Calculated properties

| crystal | symmetry | case | theory | remark | result | experiment |
|---|---|---|---|---|---|---|
| InIrLi2 | F-43m | - | r2SCAN meta-GGA | - | formation energy -0.3 eV atom⁻¹ | - |
| ZnCaOS | P63mc | -1.5% strain applied along the [11-20] axis | r2SCAN meta-GGA | - | energy relative to the unstrained structure 1.307 meV per atom; uniaxial stress (tension positive) -1.629 GPa | - |
| NbTa2ZrSi2 | Cm | - | HSE06 hybrid DFT | doubtful: it includes the strain energy of another functional's geometry | formation energy -0.7 eV atom⁻¹ | - |
| Z phase (CrTaN) | - | +1.5% biaxial strain parallel to (001) | optB88-vdW | - | electronic DOS in a window of about ±0.2 eV centered on the Fermi energy 0.388 states/eV per atom; energy relative to the unstrained structure 11.56 meV per atom; mean in-plane stress (negative in compression) 10.40 GPa | - |
| PbSrF4 | R-3m | - | DFT-LDA | doubtful: it includes the strain energy of another functional's geometry | formation energy -3.3 eV atom⁻¹ | - |
| Cu2Au | C2/m | - | DFT (PBEsol) | - | electronic DOS in a window of about ±0.4 eV centered on the Fermi energy 0.298 states/eV per atom | - |
| PdHf | Cmcm | - | BEEF-vdW | - | electronic DOS in a window of about ±0.2 eV centered on the Fermi energy 0.774 states/eV per atom; average Fermi velocity 2.788 10⁵ m/s | - |
| InMnGaF6 | P312 | - | DFT (PBEsol) | - | CBM effective mass 0.51 m_0 | - |
| Ge2PtS2Te | P3m1 | - | rev-vdW-DF2 | without LO-TO splitting | highest-frequency Γ mode without LO–TO splitting 216 1/cm | - |
| ZnGeN2 | R-3m | +1% biaxial strain parallel to (10-10) | PBEsol on HSE06 bands with spin–orbit coupling | doubtful | electron mobility averaged over all directions at 300 K 191.9 cm2/V·s; electron mobility (strain-plane average, 300 K) 203.7 cm2/V·s; μn (300 K, normal to strain plane) 168.4 cm2/V·s | ZnGeN2 (alloy, P63mc): electron mobility 17 cm²/(V s) (film, 295 K, Hall mobility, Hall effect) |
| stannite SnCdCu2Se4 | I-42m | -2.4% biaxial strain parallel to (100) | CHGNet 0.3.0 (machine-learned potential) | - | average volume per atom 25 Å³/atom | unstrained SnCdCu2Se4 (I-42m): volume 24.26 Å³/atom (diffraction) |
| SnSi7 | Cm | (001) biaxial strain, ε∥ = +1.6%, ε⊥ = 0 | r2SCAN meta-GGA | without LO-TO splitting | highest-frequency Γ mode without LO–TO splitting 488 1/cm | - |
| Cs4SiGeS6 | Cm | 4 GPa | HSE06 hybrid DFT | - | lattice parameter a 12.96 Å; length of lattice vector b 6.842 Å; unit cell dimension c 9.425 Å; density ρ 3.908 g/cm³; mean nearest-neighbour distance 2.516 Å; shortest Ge–neighbor distance in the first coordination shell 2.139 Å | - |
| In2AlMgSr2 | Cm | +0.75% strain applied along the [010] axis | r2SCAN meta-GGA | - | minimum optical phonon frequency ω_min at the Γ point (imaginary modes negative) 65.05 1/cm | - |
| HgSnS2 | R-3m | - | r2SCAN meta-GGA | - | minimum optical phonon frequency ω_min at the Γ point (imaginary modes negative) 19.25 1/cm | - |
| L12 Ag3Au | Pm-3m | - | rVV10 | doubtful | electronic DOS in a window of about ±0.2 eV centered on the Fermi energy 0.312 states/eV per atom; average Fermi velocity 10.65 10⁵ m/s | - |
| BSiSbN4 | R3 | - | PET-OMat-S (machine-learned potential) | - | minimum optical phonon frequency ω_min at the Γ point (imaginary modes negative) -74.62 1/cm | - |
| MnNi | P4/mmm | on the lattice of MnCu | r2SCAN meta-GGA | - | net spin moment 0.0 μB/atom | - |
| RuMo2 | Cmme | fixed Mo2Ag cell | HSE06 hybrid DFT | - | electronic DOS in a window of about ±0.2 eV centered on the Fermi energy 0.812 states/eV per atom | - |
| Al7P2As3Sb2 | R3m | (10-10) biaxial strain, ε∥ = +3%, ε⊥ = 0 | DFT (PBEsol) | without LO-TO splitting | highest-frequency Γ mode without LO–TO splitting 409 1/cm | - |
| anti-Ruddlesden-Popper Sr4Sb2O | I4/mmm | - | DFT (PBEsol) | - | bulk modulus B0 45 GPa | - |
| PbCs2Cl5Br | I4mm | - | PBEsol+D3 | doubtful | directional harmonic mean hole mass ⟨1/mh*⟩⁻¹ 1.208 m_0 | - |
| Al5CoLa | P4/mmm | - | MACE-MPA-0 (machine-learned potential) | - | average volume per atom 18 Å³/atom | - |
| Ga4InCuTe8 | P-42m | - | r2SCAN+rVV10 | - | directional harmonic mean hole mass ⟨1/mh*⟩⁻¹ 0.249 m_0 | - |